Computed values

We ran PET-OMat-S (machine-learned potential) on Hf3Zr3PtSb2 (P-62m) (-1% biaxial strain in the (11-20) plane) and found that its atomic volume is 21.5 A^3/atom.
We ran SCAN on In2Sc2Se3Te3 (Pm, no. 6) (P = 4 GPa) and found that its D(E) averaged from about 0.2 eV below to about 0.2 eV above EF is 0.254 states/eV per atom.
When PuPt2 (Fd-3m) is calculated with optB86b-vdW, the net magnetization is 1.71 μB/atom.
We ran SevenNet-0 (machine-learned potential) on CsPbBr3 (I4/mcm) and found that its atomic volume is 42.0 A^3/atom. Experiment gives CsPbBr3 (Pnma) a volume of 39.83 Å³/atom (diffraction).
We ran HSE06 on Ag2MgGeSe4 (C2, no. 5) and found that its calculated electronic band gap is 1.64 eV.
We ran M06-HF on Sc4C3 (I-43d, no. 220) (+1.5% biaxial strain parallel to (001)) and found that its calculated direct gap Eg,dir is 5.208 eV.
We ran rVV10 on C10H12N2O8S2 (P-1, no. 2) (under biaxial strain of +2% in the (001) plane, other dimensions fixed) and found that its calculated direct gap Eg,dir is 3.287 eV.
When IrCo3TaTi (R3m, no. 160) is calculated with LDA, the D(E) averaged from about 0.2 eV below to about 0.2 eV above EF is 1.528 states/eV per atom and the max. atomic spin moment ms is 0.000 Bohr magnetons.
We ran PBEsol on Pb4CaBa (Pnma, no. 62) (under biaxial strain of +4.5% in the (010) plane, other dimensions fixed) and found that its D(E) averaged from about 0.4 eV below to about 0.4 eV above EF is 0.563 states/eV per atom, its strain energy is 28.76 meV atom⁻¹ and its average in-plane stress (tensile positive) is 2.704 GPa.
When Zn3Hg2Cd3S8 (P3m1, no. 156) (-1.5% uniaxial deformation along [0001]) is calculated with Stillinger-Weber (force field), the strain energy is 1.685 meV atom⁻¹ and the uniaxial tensile stress (negative in compression) is -1.576 GPa.
We ran MS-B86bl on PdNbTaSe6 (Cm, no. 8) (keeping the TaNbPdS6 lattice) and found that its D(E) averaged from about 0.2 eV below to about 0.2 eV above EF is 0.203 states/eV per atom.
When C6H14N4O4Te2 (P-1, no. 2) is calculated with r2SCAN+D3(BJ), the atomic volume is 11.6 A^3/atom.
When BaSi2 (P6/mmm, no. 191) is calculated with RPA@r2SCAN, the ΔEf is -0.34 eV per atom. When BaSi2 (Pnma) is measured, the formation enthalpy is -0.529 eV/atom (298 K).
When Mg3Zn3Se4Te2 (P3m1) is calculated with PBEsol, the harmonic average of the effective mass of holes over crystal directions is 0.417 m₀, the VRH shear modulus G is 17.68 GPa, the polycrystalline Young's modulus (Hill) is 47.44 GPa, the c11 is 79.01 GPa and the c12 is 36.32 GPa.
We ran WC on MoMgCa2O6 (C2/m, no. 12) and found that its average electron effective mass is 1.30 m₀.
We ran PBEsol+DMFT on NbW5 (P4/mmm, no. 123) and found that its calculated electronic band gap is 0.00 eV.